Calculated properties

DFT-PBEsol predicts that niobium arsenide (NbAs) in I4$_{1}$md, #109 has a mean atomic volume of 17.1 A^3/atom. Measurements on it find a volume of 17.39 Å³/atom (diffraction).
PET-OMat-S+D3(BJ) (machine-learned potential) predicts that NaCuH2S2 in Pccm (+0.5% biaxial strain in the (010) plane) (remark: doubtful: it relaxed to a cell whose proportions differ from the given one's by over 8%) has a mean atomic volume of 15.3 A^3/atom.
PET-OMat-S (machine-learned potential) predicts that CsLuCuO3 in Imm2 has a mean atomic volume of 16.1 A^3/atom.
DFT (r2SCAN) predicts that ordered W$_{0.5}$Mo$_{0.5}$N in Imm2, #44 (+1% [100] uniaxial strain) has a mean atomic volume of 10.2 A^3/atom.
DFT (LDA) gives AlAuCl$_{4}$ in R-3m, #166 a mean atomic volume of 19.8 A^3/atom.
PET-OMAD-S (machine-learned potential) predicts that ordered In$_{0.5}$Sc$_{0.5}$N in I-42d, #122 has a mean atomic volume of 14.8 A^3/atom.
DFT-PBEsol predicts that CdMgSe$_{6}$Zn$_{4}$ in C2, #5 has a mean atomic volume of 23.9 A^3/atom.
DFT (LDA) predicts that Cd$_{2}$Hg$_{2}$S$_{3}$Se in P3m1, #156 has a mean atomic volume of 25.4 A^3/atom.
PBE+D4 gives ordered InAs$_{0.5}$Sb$_{0.5}$ in P-4m2, #115 a mean atomic volume of 32.0 A^3/atom.
PET-OMat-S (machine-learned potential) predicts that Cu3Bi in Fm-3m has a mean atomic volume of 16.3 A^3/atom.
MACE-MPA-0 (machine-learned potential) gives Co$_{2}$Rh in P-6m2, #187 (+2% [0001] uniaxial strain) a mean atomic volume of 12.5 A^3/atom.
DFT (r2SCAN) predicts that BaO$_{6}$PbSn$_{2}$ in P4/mmm, #123 (+0.8% [110] uniaxial strain) has a mean atomic volume of 13.9 A^3/atom.
PET-OMAD-S (machine-learned potential) predicts that Al$_{3}$GaN$_{6}$Sc$_{2}$ in P-1, #2 has a mean atomic volume of 9.5 A^3/atom.
MACE-MPA-0 (machine-learned potential) predicts that AuInSTe in R3m, #160 has a mean atomic volume of 31.4 A^3/atom.
vdW-DF-cx gives MoSi$_{4}$TaTi$_{2}$ in Pmm2, #25 a mean atomic volume of 15.0 A^3/atom.
PET-MAD-S 1.6 (machine-learned potential) predicts that CdK$_{2}$O$_{6}$Se$_{2}$ in R-3m, #166 has a mean atomic volume of 16.1 A^3/atom. When it is measured, the volume is 16.14 Å³/atom (298 K, diffraction).